DFT results

According to BEEF-vdW, NiBaPF [P4/nmm, #129] (biaxially strained by -1.6% in the (001) plane) has an atomic volume of 19.0 Å3/atom. At the SevenNet-0 (machine-learned potential) level, SrNbO3 [R-3c] shows an atomic volume of 13.6 Å3/atom. Experimentally, SrNbO3 (Pnma) has a volume of 13.07 Å³/atom (diffraction). According to DFT-LDA, GaInSTe [Pm, #6] (biaxially strained by +2% in the (001) plane) has a theoretical direct gap Eg,dir of 1.133 eV. At the DFT (PBEsol) level, Ni8Co [I4/mmm, #139] shows a vt (polycrystal) of 3.491 km s⁻¹ and a θD from elastic constants of 531.4 K.